HLE17 gives Co3Ge (space group Pm-3m) a DOS within ~0.2 eV of E_F of 1.253 states/eV per atom, a mean Fermi velocity ⟨v_F⟩ of 2.476 10⁵ m/s, a spin polarisation in the vicinity of the Fermi level of -67.75 % and a highest spin magnetic moment among all atomic sites of 1.624 Bohr magnetons. In the lab, In2Ge2O7 (C2/m) shows a band gap of 4.43 eV. B3LYP+SOC predicts that monoclinic indium germanate has a computed E_g of 4.12 eV. Experiment gives HgI2 (Cmc21) at ambient pressure a volume of 40.75 Å³/atom (diffraction). MACE-MPA-0+D3(BJ) (machine-learned potential) gives orthorhombic HgI2 (mercuric iodide) (space group Cmc2_1) (external pressure of 2 GPa) (remark: doubtful) a cell volume per atom of 32.3 Å3/atom. r2SCAN+D3(BJ) gives PtPdSe4 (space group C2/m) (+1.5% biaxial strain in the (100) plane, other dimensions held) a computed E_g of 0.00 eV. MACE-MPA-0 (machine-learned potential) gives CrB-type yttrium monosilicide (+3% (100) biaxial strain, out-of-plane dimension fixed) (remark: without LO-TO splitting) a maximum zone-center phonon frequency (no LO-TO splitting) of 257 1/cm. LDA gives rhombohedral ordered Al0.25Ga0.75P0.75As0.25 (space group R3m) a computed E_g of 1.39 eV. r2SCAN predicts that orthorhombic ZrPd3Au2 (space group Cmmm) (-1% isotropic strain within the (001) plane) has a first-shell Pd bond distance (max.) of 2.927 Å and a strain perpendicular to the (001) plane of 1.197 %. PBEsol gives orthorhombic Be4SO3 (space group Amm2) a cell volume per atom of 8.8 Å3/atom. r2SCAN predicts that tetragonal Al2SbBi (space group P-4m2) has an elastic stiffness constant C33 of 77.55 GPa, an elastic stiffness constant C44 of 37.38 GPa, a Poisson's ratio (Voigt–Reuss–Hill average) of 0.256, a polycrystalline longitudinal sound velocity of 4.154 km s⁻¹, a transverse elastic wave velocity in the polycrystal of 2.380 km s⁻¹ and a θ_D from elastic constants of 251.1 K. TPSS gives tetragonal Hf4PtCu (space group P4/mmm) (remark: doubtful: it includes the strain energy of another functional's geometry) an E_f of -0.44 eV/atom. LDA gives monoclinic Ga2SeTe2 (space group Cc) a hole conductivity effective mass (directional harmonic mean) of 0.341 mₑ. r2SCAN predicts that tetragonal silicon disulfide (space group I-42d) (+1.6% (110) biaxial strain, out-of-plane dimension fixed) has an energy difference ΔE with respect to the unstrained lattice of 2.539 meV atom⁻¹ and an average of the two in-plane principal stresses (tension taken as positive) of 1.209 GPa. In the lab, AlN (P63mc) at ambient pressure shows a volume of 10.43 Å³/atom (diffraction). PBEsol predicts that tetragonal AlN (aluminum nitride) (space group P4_2/mnm) (external pressure of 12 GPa) has a cell volume per atom of 10.3 Å3/atom. PBEsol predicts that Hg2Zn4S5Se (space group R3m) (+1% biaxial strain in the (0001) plane) has an energy difference ΔE with respect to the unstrained lattice of 1.544 meV atom⁻¹ and an average of the two in-plane principal stresses (tension taken as positive) of 1.133 GPa. vdW-DF2 gives tetragonal V2AgPd5 (space group I4/mmm) (remark: not the ground state) a DOS within ~0.2 eV of E_F of 1.135 states/eV per atom, a spin polarisation in the vicinity of the Fermi level of 81.82 % and a highest spin magnetic moment among all atomic sites of 1.833 Bohr magnetons. Measurements on unstrained CoB (Pnma) find a volume of 7.86 Å³/atom (diffraction). r2SCAN predicts that orthorhombic CoB (cobalt monoboride) (space group Pnma) (+1.5% isotropic strain within the (010) plane) has a cell volume per atom of 7.7 Å3/atom. PET-OMat-S (machine-learned potential) predicts that orthorhombic Li5CdCu4 (space group Cmmm) has a G_VRH of 19.97 GPa, a VRH Young's modulus of 51.34 GPa, a Poisson's ratio (Voigt–Reuss–Hill average) of 0.286, a polycrystalline longitudinal sound velocity of 3.793 km s⁻¹, a transverse elastic wave velocity in the polycrystal of 2.077 km s⁻¹ and a θ_D from elastic constants of 283.4 K. HSE06 gives cubic MgInF6 (space group Fm-3m) a cell volume per atom of 16.5 Å3/atom. BEEF-vdW predicts that Ga3GeCN3 (space group Pm) (at 3 GPa) has a cell volume per atom of 11.8 Å3/atom. In experiments on MoSi2 (I4/mmm), the volume is 13.42 Å³/atom (diffraction). PET-OMat-S+D3(BJ) (machine-learned potential) gives hexagonal molybdenum disilicide a cell volume per atom of 13.1 Å3/atom. r2SCAN+D3(BJ) predicts that 3R-WS2 (space group R3m) (+1% uniaxial strain along [11-20]) has an energy difference ΔE with respect to the unstrained lattice of 1.271 meV atom⁻¹ and a uniaxial normal stress (compression negative) of 2.318 GPa. r2SCAN gives monoclinic AlScO3 (space group P2_1/m) (remark: doubtful: two programs disagree under PBEsol) a hole conductivity effective mass (directional harmonic mean) of 0.942 mₑ. r2SCAN predicts that hexagonal KInO2 (space group P6_3/mmc) (+2% isotropic strain within the (11-20) plane) has a cell volume per atom of 14.9 Å3/atom. PBEsol gives trigonal LaMn2O6 (space group P-31m) an E_f of -2.22 eV/atom.